DFT results

We ran DFT (PBEsol) on La2Ir4GeSi3 (P-4m2) (-2.4% biaxial strain in the (001) plane) and found that its cell volume per atom is 17.2 Å³/atom.
When C$_6$H$_6$N$_2$OS$_2$ (P2$_1$, #4) (under 2 GPa pressure) is calculated with vdW-DF2, the cell volume per atom is 10.7 Å³/atom. Experiment gives C6H6N2OS2 (P21) at ambient pressure a volume of 11.79 Å³/atom (203 K, diffraction).
We ran r2SCAN+rVV10 on Hg$_3$BiI$_3$ (Pm, #6) (uniaxial strain ε = -4.5% along [010]) and found that its cell volume per atom is 38.8 Å³/atom.
When ordered CdS$_{0.2}$Se$_{0.2}$Te$_{0.6}$ (R3m) (R3m ordering, 29% unlike pairs) is calculated with DFT (PBEsol), the cell volume per atom is 31.0 Å³/atom.
When GePb$_8$C$_3$ (P3m1, #156) is calculated with PET-OMAD-S (machine-learned potential), the cell volume per atom is 25.2 Å³/atom.
When zinc blende cadmium sulfide (uniaxial strain ε = +3% along [110]) is calculated with DFT (PBEsol), the cell volume per atom is 24.9 Å³/atom. In the lab, unstrained CdS (F-43m) shows a volume of 24.81 Å³/atom (diffraction).
When HgCd$_3$Se$_2$Te$_2$ (R3m, #160) ((10-10)-plane biaxial strain: -1%) is calculated with r2SCAN meta-GGA, the cell volume per atom is 31.8 Å³/atom.
When C$_8$H$_8$Br$_4$ (P2$_1$/c, #14) is calculated with r2SCAN+rVV10+SOC, the cell volume per atom is 12.9 Å³/atom. Experiment gives it a volume of 13.40 Å³/atom (173 K, diffraction).
We ran PET-OMat-S (machine-learned potential) on MnCuZn$_6$ (P4/mmm, #123) ((001)-plane biaxial strain: +2%) and found that its cell volume per atom is 14.1 Å³/atom.
We ran DFT (PBEsol) on Ba2ZnSeO6 (Fm-3m) (-1.2% uniaxial strain along [001]) and found that its cell volume per atom is 12.6 Å³/atom.
When ZnN2O6 (Pa-3) (-0.8% uniaxial strain along [110]) is calculated with PET-OMat-S+D3(BJ) (machine-learned potential), the cell volume per atom is 12.0 Å³/atom.
We ran r2SCAN+D3(BJ) on C$_5$H$_{11}$NO$_5$ (Cc, #9) (under 6 GPa pressure) and found that its cell volume per atom is 6.7 Å³/atom. Measurements on C5H11NO5 (Cc) at ambient pressure find a volume of 8.36 Å³/atom (122 K, diffraction).